compound	space group	system	lab value	method	remark	result
NaReO(PO4)	C2/c	-	-	r²SCAN	-	formation enthalpy -2.06 eV atom⁻¹
Ba8Co6Nb2O23	P-3m1	-	-	r2SCAN+U	-	volume per atom 13.5 Å3/atom
CoBeB	P-62m	-	-	r²SCAN	-	highest magnetic moment on any atom 0.87 μ_B; magnetisation μ0M 0.00 T; absolute value of the spin polarization at EF 0.0 %; energy gain of the FM state over the most stable alternative spin configuration -8 meV per magnetic atom
Hf4OsIrGe2	Amm2	-	-	r²SCAN	-	theoretical density 14.09 g/cc; E_hull (compound itself excluded from the hull) 68 meV atom⁻¹; cohesion energy 6.82 eV atom⁻¹; D(EF) 0.35 per eV per atom
SrPd5H6	P3m1	-	-	r²SCAN	-	net spin moment 0.00 Bohr magnetons per atom
Mn4H7	P-43m	-	-	r²SCAN	-	net spin moment 1.17 Bohr magnetons per atom
MoNCl3	P-1	-	-	DD-r2SCANH with spin-orbit coupling	-	Eg^dir − Eg (DD-r2SCANH) 0.02 eV
GdRhAl	Pnma	-	-	r²SCAN	-	volume per atom 19.3 Å3/atom
RbLuMg2Se4	R-3m	-	-	r2SCAN+rVV10	-	net spin moment 0.00 Bohr magnetons per atom
Hg2BF4	P-3m1	-	-	r²SCAN	-	theoretical density 5.70 g/cc; E_hull (compound itself excluded from the hull) 8 meV atom⁻¹; cohesion energy 3.69 eV atom⁻¹
Ni3InGaSe2	R-3m	-	-	r²SCAN	the magnetic order is undecided	net spin moment 0.05 Bohr magnetons per atom
AgCr2Se3Cl	Ima2	element: Cl	-	r²SCAN	-	electric field gradient Vzz at the Cl site -1.08 10²¹ V/m²; EFG asymmetry parameter η at Cl 0.55; CQ(³⁵Cl) 2.14 MHz; ³⁵Cl NQR frequency 1.12 MHz
ScPtP	P63mc	-	-	PBE	-	volume per atom 17.1 Å3/atom
Tl2MgCdF6	P4/mmm	-	-	HSE06	-	net spin moment 0.00 Bohr magnetons per atom
TlCrO3	Pnma	-	-	r²SCAN	-	weak magnetisation μ0M 5.0 mT
C3O3N3Cl3	C2/c	-	-	r2SCAN+D4	-	net spin moment 0.00 Bohr magnetons per atom
MnBO3	C2/c	-	-	PBE+U	-	formation enthalpy -2.32 eV atom⁻¹
BaRhTeF	P4/nmm	-	-	r²SCAN	-	net spin moment 0.00 Bohr magnetons per atom
HfNi4Si2	P4_2/mnm	-	-	r²SCAN	-	volume per atom 12.3 Å3/atom
CoNbBr6	C2	-	-	r2SCAN+U+rVV10	-	volume per atom 28.5 Å3/atom
SiOS	Pm	-	-	HSE06	-	calculated band-gap energy 3.91 eV
Fe2TiAl	Fm-3m	-	Fe2TiAl (phase not stated): saturation moment per atom 0.0275 μB (4.2 K)	PBE	-	net spin moment 0.23 Bohr magnetons per atom
elpasolite Rb2NaBiF6	-	-	-	HSE06	-	calculated band-gap energy 6.41 eV
Cs2CrS2	Ibam	-	-	r2SCAN+rVV10	-	highest magnetic moment on any atom 3.17 μ_B; magnetisation μ0M 0.00 T; energy gain of the FM state over the most stable alternative spin configuration -135 meV per magnetic atom
LiBiS2	R-3m	-	-	r2SCAN+D4	-	net spin moment 0.00 Bohr magnetons per atom
Zr2FeNiSi2	P-62m	-	-	r²SCAN	-	calculated band-gap energy 0.00 eV
Li2GeC3I4	P-3m1	-	-	r2SCAN+rVV10	-	volume per atom 25.4 Å3/atom
SrCrO3	P4/mmm	-	-	r²SCAN	-	formation enthalpy -2.68 eV atom⁻¹
LiVI3	R3c	-	-	r²SCAN	-	net spin moment 0.60 Bohr magnetons per atom
InSnGeTe	P-3m1	-	-	r2SCAN+rVV10	-	volume per atom 32.1 Å3/atom
RbKBa2F6	P2_1/m	-	-	r²SCAN	-	volume per atom 19.4 Å3/atom
Cu2CoSnSe4	I-42m	-	volume 22.72 Å³/atom (diffraction)	r2SCAN+rVV10	-	volume per atom 22.3 Å3/atom